DFT results

ZrCuSiAs-type LaZnAsO (space group P4/nmm) | hybrid DFT (HSE06) | calculated energy gap 1.35 eV; vs lab value: band gap = 1.5 eV (tetragonal ZrCuSiAs-type, quoted from earlier work)